| Formula | Space group | Theory | Bulk modulus in HSE06 [GPa] | Shear modulus in HSE06 [GPa] | Young's modulus in HSE06 [GPa] | experiment |
|---|---|---|---|---|---|---|
| beta-Ga₂Se₃ | Cc, no. 9 | hybrid DFT (HSE06) | 32 | 22 | 53 | bulk modulus 51 GPa (powder, high-pressure X-ray diffraction); Ga2Se3 (F-43m): Young's modulus 60.5 GPa (Berkovich nanoindentation) |
| CuFeO₃ | R-3, no. 148 | hybrid DFT (HSE06) | 214.6 | 99 | 258 | - |